Computed values

formula & space group & system & experiment & functional & volume [Å³/atom] \\
\hline
KZr₄Ge₄Sb₂Te₂ & I4/mmm & - & - & r²SCAN+rVV10 & 22.8 \\
TaRe₄N₃ & P6̄m2 & - & - & r²SCAN & 11.3 \\
MgV₂O₄ & I4₁/a & - & MgV2O4 (Fd-3m): volume = 10.66 Å³/atom (diffraction) & r²SCAN+U & 10.7 \\
PuB₆O₁₂ & R3̄ & - & - & r²SCAN+rVV10 & 10.9 \\
SnMoO₄F₂ & P2₁/m & - & - & r²SCAN+rVV10 & 12.4 \\
BaHgS₂ & Pa3̄ & - & BaHgS2 (Pmc21): volume = 27.86 Å³/atom (296 K, diffraction) & r²SCAN+rVV10 & 29.5 \\
Cs₂Mg₂₅H₅₂ & C2/m & - & - & r²SCAN+rVV10 & 11.0 \\
Ca₂BiNbO₆ & R3 & - & - & r²SCAN & 14.0 \\
Fe3Al3Si2 & P-1 & - & - & r²SCAN & 12.4 \\
SrCaCuSF3 & P4/nmm & - & - & r²SCAN & 15.5 \\
YNiSi & P63/mmc & no spin & - & r²SCAN & 18.2 \\
NiPt₂Al₃ & P3̄m1 & - & - & r²SCAN & 13.6 \\
Li₂ZnSe₂ & P4₂/nmc & - & - & r²SCAN+rVV10 & 19.6 \\
MgGaAlSnN₄ & P4̄2₁c & - & - & r²SCAN & 12.3 \\
Cu₁₅Sb₄BTe₂₀ & I4̄ & - & - & r²SCAN & 27.0 \\
Mg₂MnN₂ & I4/mmm & - & - & r²SCAN+rVV10 & 11.7 \\
BaHfSe₃ & Pnma & - & - & r²SCAN+rVV10 & 27.1 \\
Ca7BeNb8F48 & P1 & - & - & r²SCAN & 18.1 \\
Si₃₉C₄₁ & P1 & - & - & r²SCAN & 10.2 \\
CoIr₂ & P6₃/mmc & - & - & r²SCAN & 13.3 \\
Ti5AlSn3 & Pnma & - & - & r²SCAN & 18.9 \\
ordered In₀.₂₅Al₀.₇₅P & P6₃mc & - & - & r²SCAN & 21.7 \\
BaRuO₃ & P3 & - & BaRuO3 (R-3m): volume = 13.78 Å³/atom (diffraction) & r²SCAN & 14.7 \\
Mg7Si6PoF42 & R-3 & - & - & r²SCAN & 11.6 \\